{"formula": "SnTaNbO6", "sg": "Cm", "case": "-1% biaxial strain in the (001) plane", "xc": "HSE", "volume [Å³/atom]": 15.0}
{"formula": "Na2HgTe2", "sg": "P21/m", "xc": "r²SCAN", "volume [Å³/atom]": 28.7}
{"formula": "rock-salt PbTe", "sg": "Fm-3m", "case": "+0.75% uniaxial strain along [110]", "xc": "GGA-PBEsol", "volume [Å³/atom]": 33.5, "expt.": "unstrained PbTe (Fm-3m): volume = 33.61 Å³/atom (298 K, diffraction)"}
{"formula": "InGaAl2N4", "sg": "P-42m", "xc": "r²SCAN", "volume [Å³/atom]": 11.8}
{"formula": "Ru3Al5", "sg": "Cmm2", "xc": "r²SCAN", "volume [Å³/atom]": 13.9}
{"formula": "D019 Fe3Ga", "case": "+1.6% uniaxial strain along [0001]", "xc": "GGA-PBEsol", "volume [Å³/atom]": 11.7, "expt.": "unstrained Fe3Ga (Pm-3m): volume = 12.67 Å³/atom (diffraction)"}
{"formula": "Be2TeS", "sg": "P2/m", "xc": "HSE06+D3", "volume [Å³/atom]": 19.6}
{"formula": "Pd8Te", "sg": "I4/mmm", "case": "-2% uniaxial strain along [001]", "xc": "GGA-PBEsol", "volume [Å³/atom]": 15.1}
{"formula": "NaLuRuH6", "sg": "F-43m", "xc": "PET-OMAD-S (machine-learned potential)", "volume [Å³/atom]": 9.0}
{"formula": "SrHgF4", "sg": "P4/nmm", "case": "2 + 2 superlattice", "xc": "HSE", "volume [Å³/atom]": 15.4}
{"formula": "YGaAl2N4", "sg": "Pmm2", "xc": "GGA-PBEsol", "volume [Å³/atom]": 12.3}
{"formula": "Be3MgS3Se", "sg": "P3m1", "xc": "HSE", "volume [Å³/atom]": 17.0}
{"formula": "Ba2PSbO6", "sg": "Fm-3m", "xc": "SevenNet-l3i5+D3(BJ) (machine-learned potential)", "volume [Å³/atom]": 13.2}
{"formula": "Cd2SnGeP4", "sg": "I-4", "case": "+3.6% biaxial strain in the (100) plane", "xc": "r²SCAN", "volume [Å³/atom]": 24.7}
{"formula": "PtAu2", "sg": "C2/m", "xc": "EAM (force field)", "volume [Å³/atom]": 17.2}
{"formula": "TiZrGe", "sg": "P4/nmm", "xc": "r²SCAN+rVV10", "volume [Å³/atom]": 18.4}